DFT results

formula & symmetry & system & experimental value & method & remark & result \\
\hline
In3AlN4 & Pm & - & - & PET-OMAD-S (machine-learned potential) & - & energy of formation -0.34 eV per atom \\
Sn₂ZnO₃ & C2/m & (100)-oriented surface, 13.3 Å slab & - & DFT-LDA & - & ionization potential 4.90 eV \\
Ca₂NH & P3̄m1 & (101̄0)-oriented surface, 9.0 Å slab & - & vdW-DF-C09 & - & surface energy 1.13 J/m² \\
cubic SrTiO₃ & Pm3̄m & - & volume = 11.91 Å³/atom (diffraction) & DFT (PBE) & - & volume 12.3 Å³ per atom \\
β-Si₃N₄ & - & - & Si3N4 (amorphous): band gap = 5.0 eV (298 K) & hybrid DFT (HSE06) & - & calculated widest gap near the Fermi level 5.755 eV; calculated gap between filled and empty levels 5.755 eV \\
hcp Al & P6₃/mmc & neutral hydrogen interstitial, 48-atom supercell, referenced to the pure elements & - & WC & doubtful: it includes the strain energy of another functional's geometry & defect formation energy 0.61 eV \\
AlNO₄ & P2₁ & (100)-oriented surface, 11.6 Å slab & - & PBE+D3 & - & electron affinity 5.72 eV \\
AuCuSn₂ & P3m1 & neutral copper on the tin site (site 4 of 6), 36-atom supercell & - & DFT (r2SCAN) & - & density of states within about 0.4 eV of the Fermi level 0.336 states/eV per atom \\
Sr₂CuO₄ & I4/mmm & (001)-oriented surface, 18.6 Å slab & - & PBE+D3(BJ) & - & work function 3.73 eV \\
Pb₂SnSeTe₂ & Cm & - & - & PET-OMat-S (machine-learned potential) & - & volume 33.0 Å³ per atom \\
HfZrO4 & P21 & - & - & PW91 & - & calculated band gap 4.10 eV \\
MoW2Se3Te3 & - & sheet & - & DFT (PBEsol) & doubtful & electron affinity 3.98 eV \\
ordered K₀.₈Na₀.₂Cl & Immm & (010)-oriented surface, 9.2 Å slab & - & HSE06@PBE & - & ionization potential 7.26 eV \\
Sc2AlGaO6 & R3 & La substituting for Sc (site 2 of 2), 1 in 8 & - & hybrid DFT (HSE06) & - & calculated widest gap near the Fermi level 6.231 eV; calculated gap between filled and empty levels 6.231 eV \\
orthorhombic InS & - & (001)-oriented surface, 3.9 Å slab & - & MACE-MPA-0+D3(BJ) (machine-learned potential) & - & surface energy 0.29 J/m² \\
Ba2YNbO6 & - & (110) film, about 9 Å thick, with Se for the outermost O & - & DFT (r2SCAN) & - & work function 4.16 eV \\
alpha-SnO & - & two-dimensional crystal, number of layers: 1 & - & PBE+D3(BJ) & - & cleavage energy 0.54 J/m² \\
Sn2Si3CGe4 & Cm & - & - & DFT (PBE) & - & shortest distance between two atoms 1.916 Å \\
Al₃PAsSb & Cm & (010)-oriented surface, 8.2 Å slab & - & HSE06@PBE & - & ionization potential 5.70 eV \\
InPS4 & C2 & Si substituting for P, under +0.75% of biaxial strain in the (100) plane, 1 in 5 & - & DFT (PBEsol) & doubtful & net spin moment of the cell 0.474 μB; largest spin moment on one atom 0.046 μB \\
ordered Cd₀.₂Hg₀.₂Zn₀.₆S & R3m & (112̄0)-oriented surface, 3.9 Å slab & - & hybrid DFT (HSE06) & - & electron affinity 3.43 eV \\
InGaS3 & Cc & - & InGaS3 (P61): band gap = 2.73 eV (imaging spectroscopic ellipsometry) & PBE0@PBE & - & calculated band gap 3.10 eV \\
rock salt HfC & - & (001)-oriented surface, 18.6 Å slab & - & PBE+SOC & - & density of states within about 0.2 eV of the Fermi level 0.126 states/eV per atom \\
ordered Mg₀.₅Zn₀.₅O & Cmmm & - & - & DFT-LDA & - & energy of formation -2.15 eV per atom \\
Co₃Ni₂Si₁₀ & C2/m & (100)-oriented surface, 11.0 Å slab & - & DFT (PBE) & - & work function 4.89 eV \\
BN & P6̄m2 & two-dimensional crystal, layer count 3 & BN (hexagonal (layered), P63/mmc): smallest direct gap = 6.42 eV (film, 300 K, photocurrent excitation spectroscopy) & PW91 & - & calculated smallest direct gap 4.527 eV \\
AgAu₇ & Fm3̄m & neutral vacancy on the gold sublattice (next to 12 Au), 32-atom supercell & - & RPBE & doubtful & density of states within about 0.4 eV of the Fermi level 0.279 states/eV per atom \\
SnSi₃CGe₃ & Cm & - & - & PET-OMat-S (machine-learned potential) & - & volume 20.0 Å³ per atom \\
LaPt₂GeSi & - & film, in (010) orientation,, t_film ≈ 11 Å, surface ∥ parent {100}_tet, Lu replacing the outermost La & - & DFT (PBE) & - & density of states within about 0.2 eV of the Fermi level 0.503 states/eV per atom \\
HfScW₂VMo & Cm & - & - & SCAN & doubtful: it includes the strain energy of another functional's geometry & energy of mixing from HfScW2Mo2 and HfScW2V2 in the Imm2 structure -19.14 meV/atom \\
A-type Sc₂O₃ & - & nitrogen dopant on an oxygen site (6-fold site), 16.7% N doping & - & WC & - & net spin moment of the cell 0.987 μB; largest spin moment on one atom 0.633 μB \\
NaFeN & Cmc21 & neutral Fe vacancy, under -1% of biaxial strain in the (10-10) plane (on the ordered crystal's own axes), 24-atom cell & - & DFT (PBE) & - & mean outward shift of the defect site's first shell of neighbours 0.143 Å; largest shift of a host atom 0.426 Å \\